Compound, Symmetry, System, experimental value, Method, Volume [Å³/atom]
rhombohedral W3Al, "R-3m, no. 166", -, -, MACE-MPA-0 (machine-learned potential), 15.7
hexagonal AlTi3C2, "P63/mmc, no. 194", "ε_[11-20] = +2%, uniaxial", -, PET-MAD-S 1.6 (machine-learned potential), 12.9
monoclinic ordered ScGa0.5Al0.5O3, "Cm, no. 8", -, -, DFT-PBE, 11.0
orthorhombic ZrNb3O8, "Cmmm, no. 65", (010)-plane biaxial strain: +3.6%, -, DFT (r2SCAN), 10.9
trigonal ordered Ge0.25Si0.75O2, "P3, no. 143", -, -, rigid-ion Morse (force field), 17.6
Ag3Hg, Pm-3m, -, -, MACE-MPA-0 (machine-learned potential), 19.0
ScAg4, I4/m, at 2 GPa, ScAg4 (I4/m) at ambient pressure: volume 17.58 Å³/atom (diffraction), PET-OMat-S (machine-learned potential), 17.9
spinel Sn3N4, Fd-3m, -, -, PET-OMat-S (machine-learned potential), 13.6